DFT results

Q: What does PBEsol give for Cu2Ni (space group I4/mmm, no. 139)?
A: The formation energy is 0.01 eV atom⁻¹.

Task: estimate the PET-OMat-S (machine-learned potential) result for Zn2MnTe3 (space group Cm, no. 8).
Answer: average volume per atom 30.2 Å3/atom

Task: estimate the PBEsol result for NiMn3O (space group P4/mmm, no. 123).
Answer: formation energy -0.15 eV atom⁻¹

Task: estimate the revPBE+D3(BJ) result for AgTe3 (space group Im-3m) (-0.75% uniaxial strain along [111]) (remark: doubtful).
Answer: average DOS within approximately ±0.2 eV of the Fermi level 0.412 states/eV per atom and mean carrier speed at the Fermi energy 8.111 10⁵ m/s

Q: What does PBE+D3(BJ) give for ScB7N8 (space group Imm2, no. 44)?
A: The average DOS within approximately ±0.4 eV of the Fermi level is 0.089 states/eV per atom.

Q: What does GFN1-xTB (tight binding) give for AlGa2PAs2 (space group I-4m2, no. 119) (under biaxial strain of +3% in the (001) plane)?
A: The total energy per atom referenced to zero strain is 10.04 meV atom⁻¹ and the mean biaxial stress (tension positive) is 2.283 GPa.

Q: What does MACE-MPA-0+D3(BJ) (machine-learned potential) give for 2H-WSe2 (remark: without LO-TO splitting)?
A: The highest-frequency Γ mode without LO–TO splitting is 298 cm^-1.
In the lab, it shows a highest zone-centre phonon of 310 cm⁻¹ (resonant Raman scattering).

Q: What does PBE give for CoMoB (space group Pnma, no. 62) (under biaxial strain of +0.5% in the (010) plane)?
A: The cell length a is 5.768 Å, the unit-cell edge length b is 3.224 Å, the c lattice constant is 6.640 Å, the D_calc is 8.913 g/cm³, the average nearest-neighbor distance is 2.178 Å and the shortest center-to-vertex distance in the B coordination polyhedron is 2.075 Å.
In experiments on CoMoB (Pnma), a = 5.767, b = 3.251, c = 6.649 Å (diffraction, on the paper's own axes).

Q: What does PBE give for TiWAl6 (space group P4/mmm) (remark: without LO-TO splitting)?
A: The highest-frequency Γ mode without LO–TO splitting is 365 cm^-1.

Q: What does HSEsol give for Ru4GeSi3 (space group R3, no. 146) (remark: doubtful: the step to a band edge, which was taken from another method's bands, may not hold here)?
A: The calculated energy gap is 0.61 eV.

Q: What does PBEsol give for Sn3TeSSe4 (space group Cm)?
A: The average volume per atom is 26.2 Å3/atom.

Task: estimate the r2SCAN result for Cd3HgS2Se2 (space group P3m1, no. 156) (under biaxial strain of -1% in the (0001) plane).
Answer: cell length a 4.220 Å, c lattice constant 14.03 Å, D_calc 5.834 g/cm³, average nearest-neighbor distance 2.583 Å, shortest center-to-vertex distance in the Se coordination polyhedron 2.626 Å and maximum first-shell bond length around selenium 2.658 Å

Task: estimate the PET-OMat-S (machine-learned potential) result for Si (remark: without LO-TO splitting).
Answer: highest-frequency Γ mode without LO–TO splitting 506 cm^-1
Experimentally, it has a highest zone-centre phonon of 520.2 cm⁻¹ (diamond, single crystal, 298 K, Raman scattering).

Task: estimate the PBE+U result for Ni3MgNa4F12 (space group Cmmm, no. 65).
Answer: cell length a 7.945 Å, unit-cell edge length b 15.89 Å and c lattice constant 3.979 Å

Q: What does r2SCAN+rVV10 give for VZrHfO6 (space group P3m1, no. 156)?
A: The net magnetization is 0.11 μB per atom.

Task: estimate the r2SCAN result for Nb (space group Im-3m) (at 2 GPa).
Answer: average volume per atom 18.1 Å3/atom
As measured, Nb (Im-3m) at ambient pressure has a volume of 18.07 Å³/atom (diffraction).

Q: What does WC give for NiSe (space group F-43m, no. 216)?
A: The average DOS within approximately ±0.2 eV of the Fermi level is 0.970 states/eV per atom and the mean carrier speed at the Fermi energy is 5.463 10⁵ m/s.

Task: estimate the PBEsol result for AgYTe2 (space group P-42_1m, no. 113) (-1% uniaxial deformation along [110]).
Answer: total energy per atom referenced to zero strain 0.569 meV atom⁻¹ and tension-positive uniaxial stress -0.629 GPa

Task: estimate the PBE result for Ga3AlAs4 (space group Amm2) (-3% uniaxial strain along [001]).
Answer: average volume per atom 23.6 Å3/atom

Q: What does LDA give for a two-dimensional crystal of Bi3Sb3SeS2Te6 (ε_biax = +1.6% in plane) (remark: doubtful)?
A: The electron affinity (EA) is 4.58 eV.

Q: What does PBE give for NiZnC2O6 (space group R-3, no. 148)?
A: The hole eff. mass (directional harmonic avg.) is 2.095 m₀ and the largest local magnetic moment (spin contribution) is 1.601 Bohr magnetons.

Task: estimate the PBEsol result for CuZnS2 (space group P3m1).
Answer: formation energy -0.49 eV atom⁻¹

Q: What does rSCAN give for CuMgCaO3 (space group Imm2, no. 44) (external pressure of 4 GPa)?
A: The average DOS within approximately ±0.2 eV of the Fermi level is 0.113 states/eV per atom.

Task: estimate the PET-MAD-S 1.6 (machine-learned potential) result for TaScLi2S4 (space group P2/m, no. 10) (+3% [010] uniaxial strain, lateral dimensions fixed).
Answer: total energy per atom referenced to zero strain 6.790 meV atom⁻¹ and tension-positive uniaxial stress 4.218 GPa

Task: estimate the LDA result for NbTiSi4 (space group Pmma, no. 51) (under biaxial strain of -3% in the (001) plane).
Answer: average DOS within approximately ±0.4 eV of the Fermi level 0.360 states/eV per atom

Q: What does PBEsol give for ZrHf4N5 (space group Immm, no. 71) (under biaxial strain of +1% in the (001) plane)?
A: The average volume per atom is 11.6 Å3/atom.

Q: What does revTPSS give for B2 MoW?
A: The average volume per atom is 15.7 Å3/atom.

Task: estimate the PBEsol result for ZrHfO4 (space group P2_1/c, no. 14).
Answer: D_calc 7.333 g/cm³, average nearest-neighbor distance 2.085 Å, cell length a 5.816 Å, unit-cell edge length b 4.841 Å, c lattice constant 5.816 Å and β angle of the conventional unit cell 112.6 °

Q: What does SevenNet-l3i5 (machine-learned potential) give for La2TiGaS6 (space group Fm-3m)?
A: The formation energy is -1.34 eV atom⁻¹.

Q: What does PBEsol give for MnZnSSe (space group R3m, no. 160) (remark: not the ground state)?
A: The net magnetization is 1.21 μB per atom.

Task: estimate the PBE result for ZnPd2Li (space group Fm-3m, no. 225) (constrained to the LiPd2Sn lattice).
Answer: calculated energy gap 0.00 eV

Q: What does PBEsol give for Ti2Nb2CN3 (space group Cmmm, no. 65) (-1.5% uniaxial deformation along [001])?
A: The average DOS within approximately ±0.2 eV of the Fermi level is 0.394 states/eV per atom, the total energy per atom referenced to zero strain is 2.885 meV atom⁻¹ and the tension-positive uniaxial stress is -5.755 GPa.